| crystal | symmetry | expt. | theory | Debye temperature ΘD from the average sound velocity [K] |
|---|---|---|---|---|
| TaPtSi | P21/m | TaPtSi (Pnma): Debye temperature 318 K (polycrystal, calorimetric, low-temperature specific heat) | DFT (r2SCAN) | 333.1 |
| In1 N1 Y2 | Cmcm, no. 63 | - | DFT (PBEsol) | 377.2 |
| Ca1 Pb1 Se4 Sr2 | P2/m, no. 10 | - | DFT (PBEsol) | 251.5 |
| Bi1 S5 Sb1 Sn2 | Cm, no. 8 | - | PET-OMAD-S+D3(BJ) (machine-learned potential) | 216.9 |
| Ca1 Cu1 Y2 | P4/mmm, no. 123 | - | DFT (PBEsol) | 238.0 |
| ordered MgSe0.75S0.25 | R3m, no. 160 | - | DFT (r2SCAN) | 199.6 |
| Co3 Mn2 Ni2 Pt1 | Cmmm, no. 65 | - | PET-OMat-S (machine-learned potential) | 390.1 |
| Ni1 Pt2 Ru3 | Cm, no. 8 | - | DFT (PBEsol) | 395.6 |